Calculated properties

With DFT (r2SCAN), we obtain for CoRh2Ir8 [C2/m] a maximum sphere-projected spin moment of 1.97 μ_B.
Calculations on hexagonal Zr2Mo3Co [P6_3/mmc, hexagonal] with DFT (r2SCAN) yield a maximum sphere-projected spin moment of 1.55 μ_B and a relative energy of the lowest-lying non-altermagnetic spin structure (lowest altermagnet taken as zero) of -81 meV per magnetic atom.
With DFT (r2SCAN), we obtain for tetragonal Ti2FePd9 [P4/mmm, tetragonal] a maximum sphere-projected spin moment of 3.64 μ_B.
With DFT (r2SCAN), we obtain for monoclinic FeCuSb4 [P2/m, monoclinic] a maximum sphere-projected spin moment of 1.96 μ_B.
With DFT (r2SCAN), we obtain for monoclinic CuMg9O10 [C2/m, monoclinic] a maximum sphere-projected spin moment of 0.68 μ_B.
Calculations on trigonal MnSnF6 [P312, trigonal] with r²SCAN+U yield a maximum sphere-projected spin moment of 4.28 μ_B.
Calculations on orthorhombic C3H6MnN4O4 [Pca2_1, orthorhombic] with r²SCAN+rVV10 yield a maximum sphere-projected spin moment of 4.20 μ_B, an avg. spin splitting (VBM − 1 eV to VBM) of 0.001 eV, an average spin splitting within 1 eV above the conduction band minimum of 0.004 eV and a relative energy of the lowest-lying non-altermagnetic spin structure (lowest altermagnet taken as zero) of 0.1 meV per magnetic atom.
With r²SCAN+rVV10, we obtain for triclinic AgS2O6F2 [P-1, triclinic] a maximum sphere-projected spin moment of 0.51 μ_B.
Calculations on tetragonal Mg3CrRh4 [P4/mmm, tetragonal] with DFT (r2SCAN) yield a maximum sphere-projected spin moment of 2.68 μ_B.
Calculations on tetragonal FeWO4Cl [P4/nmm, tetragonal] with r²SCAN+U+rVV10 yield a maximum sphere-projected spin moment of 3.94 μ_B.
Calculations on monoclinic KCaCoCl5 [C2/c, monoclinic] with r²SCAN+U+rVV10 yield a maximum sphere-projected spin moment of 2.60 μ_B.
Calculations on orthorhombic ZrCoGe [Pnma, orthorhombic] with DFT (r2SCAN) yield a maximum sphere-projected spin moment of 1.18 μ_B, an avg. spin splitting (VBM − 1 eV to VBM) of 0.042 eV, an average spin splitting within 1 eV above the conduction band minimum of 0.075 eV and a maximum spin polarisation of the current of 16 %.
With r²SCAN+U, we obtain for KV4(P4O13)(PO4)(P2O7) [P-1] a maximum sphere-projected spin moment of 1.53 μ_B.
Calculations on rhombohedral Y2MnSnO6 [R3, rhombohedral] with r²SCAN+U yield a maximum sphere-projected spin moment of 4.19 μ_B.
Experiment gives SrMnO3 (Pm-3m) an ordered moment of 2.6 μB (for Mn, 77 K, neutron diffraction). Calculations on 6H-SrMnO3 [P6_3/mmc, hexagonal] with r²SCAN+U yield a maximum sphere-projected spin moment of 2.51 μ_B, an avg. spin splitting (VBM − 1 eV to VBM) of 0.008 eV, an average spin splitting within 1 eV above the conduction band minimum of 0.005 eV and a relative energy of the lowest-lying non-altermagnetic spin structure (lowest altermagnet taken as zero) of 3.5 meV per magnetic atom.
With r²SCAN+rVV10, we obtain for rhombohedral Rb3LiNp3S8 [R-3m, rhombohedral] a maximum sphere-projected spin moment of 2.92 μ_B.
Calculations on monoclinic Co2Rh2Ir3 [C2/m, monoclinic] with DFT (r2SCAN) yield a maximum sphere-projected spin moment of 1.93 μ_B.
Calculations on tetragonal Ti5VSb2 [P-4m2, tetragonal] with DFT (r2SCAN) yield a maximum sphere-projected spin moment of 1.70 μ_B.
With r²SCAN+U, we obtain for tetragonal Sc2NpO6 [P4_2/mnm, tetragonal] a maximum sphere-projected spin moment of 1.06 μ_B and a relative energy of the lowest-lying non-altermagnetic spin structure (lowest altermagnet taken as zero) of -1.2 meV per magnetic atom.
With DFT (r2SCAN), we obtain for rhombohedral Ba4Ru3TaO12 [R-3m, rhombohedral] a maximum sphere-projected spin moment of 0.78 μ_B.
With r²SCAN+rVV10, we obtain for monoclinic LiCrGeS3 [P2_1/m, monoclinic] a maximum sphere-projected spin moment of 2.70 μ_B.
With r²SCAN+U, we obtain for Sr2Ca2Bi2Cu3O10 [I4/mmm] a maximum sphere-projected spin moment of 0.52 μ_B.
Calculations on Ti3Ta [Imm2] with DFT (r2SCAN) yield a maximum sphere-projected spin moment of 0.40 μ_B.
With DFT (r2SCAN), we obtain for Ti2Cr4Ge3C3 [C2/c] a maximum sphere-projected spin moment of 1.64 μ_B and a relative energy of the lowest-lying non-altermagnetic spin structure (lowest altermagnet taken as zero) of -116 meV per magnetic atom.
Calculations on tetragonal CoIr2Ga3 [P4/mmm, tetragonal] with DFT (r2SCAN) yield a maximum sphere-projected spin moment of 1.07 μ_B.
Calculations on hexagonal WMn2 [P6_3/mmc, hexagonal] with DFT (r2SCAN) yield a maximum sphere-projected spin moment of 2.66 μ_B and a relative energy of the lowest-lying non-altermagnetic spin structure (lowest altermagnet taken as zero) of -61 meV per magnetic atom.
Calculations on pyrochlore Hg2Mn2SF6 with r²SCAN+U yield a maximum sphere-projected spin moment of 4.27 μ_B, an avg. spin splitting (VBM − 1 eV to VBM) of 0.076 eV, an average spin splitting within 1 eV above the conduction band minimum of 0.002 eV and a relative energy of the lowest-lying non-altermagnetic spin structure (lowest altermagnet taken as zero) of 0.1 meV per magnetic atom.
Calculations on monoclinic Sc4CoTe [P2_1/m, monoclinic] with DFT (r2SCAN) yield a maximum sphere-projected spin moment of 0.30 μ_B.
Calculations on tetragonal Ti2Co2Ag [P4/mbm, tetragonal] with DFT (r2SCAN) yield a maximum sphere-projected spin moment of 0.65 μ_B, an avg. spin splitting (VBM − 1 eV to VBM) of 0.042 eV, an average spin splitting within 1 eV above the conduction band minimum of 0.062 eV and a maximum spin polarisation of the current of 62 %.
Calculations on orthorhombic V3Rh5 [Amm2, orthorhombic] with DFT (r2SCAN) yield a maximum sphere-projected spin moment of 1.34 μ_B.
With r²SCAN+U, we obtain for orthorhombic Li3CrF6 a maximum sphere-projected spin moment of 2.40 μ_B, an avg. spin splitting (VBM − 1 eV to VBM) of 0.003 eV, an average spin splitting within 1 eV above the conduction band minimum of 0.003 eV and a relative energy of the lowest-lying non-altermagnetic spin structure (lowest altermagnet taken as zero) of 0.0 meV per magnetic atom.
Calculations on Ba2SnRuO6 [Fm-3m] with DFT (r2SCAN) yield a maximum sphere-projected spin moment of 1.11 μ_B.